First-principles data

Formula & Symmetry & System & Functional & Remark & Result & lab value \\
\hline
Ti₂Cd & I4/mmm, No. 139 & - & PBE & - & lattice parameter along the a axis 2.865 Å; c-axis lattice parameter 13.49 Å; crystallographic density Dx 6.244 g/cm3; mean distance to the closest neighbouring atom 2.831 Å & a = 2.865 Å (C11b) \\
NaCuSe & P4/nmm, No. 129 & +2% strain along [110], no Poisson relaxation & CHGNet 0.3.0 (machine-learned potential) & - & strain energy Es 1.133 meV per atom; axial stress under uniaxial loading (tensile positive) 0.902 GPa & - \\
SnSe & Fm3̄m, No. 225 & lattice parameters set to SnS values & PBEsol & doubtful: the gap is so narrow that the bands may be crossed or inverted & computed Eg (direct) 0.074 eV & unstrained SnSe (orthorhombic layered Pmcn, Pnma): smallest direct gap 1.05 eV (300 K, polarised white-light reflection/transmission) \\
HfZrS₂Se₂ & P3̄m1, No. 164 & - & PBE+D3(BJ) & - & lattice parameter along the a axis 3.675 Å; c-axis lattice parameter 11.79 Å; crystallographic density Dx 5.924 g/cm3; mean distance to the closest neighbouring atom 2.612 Å; shortest Se–neighbor distance in the first coordination shell 2.658 Å; longest Se–neighbour distance in the first coordination sphere 2.658 Å & - \\
GeSi₆ & R3m, No. 160 & +1% (0001) biaxial strain & GFN1-xTB (tight binding) & - & conduction-band effective mass 0.37 m₀ & - \\
Na₂MnSnTe₄ & Cm, No. 8 & - & PBE & - & net magnetization 0.44 Bohr magnetons per atom & - \\
Bi2Te3-type In₂Te₃ & - & - & PBE & - & density of states within about 0.2 eV of the Fermi energy 0.286 states/eV per atom & - \\
antiperovskite Mn3PdN & Pm-3m & - & PBE & not the ground state & volume per atom 12.1 Å³ per atom & volume 12.60 Å³/atom (diffraction) \\